When V2O5P (C2/c) is measured, the ordered moment is 1.2 μB (single crystal, for V, 4 K, single-crystal neutron diffraction). When VP0.5O2.5 (alloy, C2/c) is measured, the saturation moment per atom is 0.0775 μB (2 K, magnetisation). At the r2SCAN+U level, tetragonal V₂O₅P shows a largest atomic magnetic moment of 1.92 μ_B, a volume magnetization μ0M of 0.65 T and an abs((N_↑ − N_↓)/(N_↑ + N_↓)) at EF of 100 %. At the r2SCAN+U+rVV10 level, MnMgPb₂S₂Br₄ (P2₁/c) shows a largest atomic magnetic moment of 4.43 μ_B, a volume magnetization μ0M of 0.00 T and a FM stabilisation energy against the most favourable competing order of -22.8 meV per magnetic atom.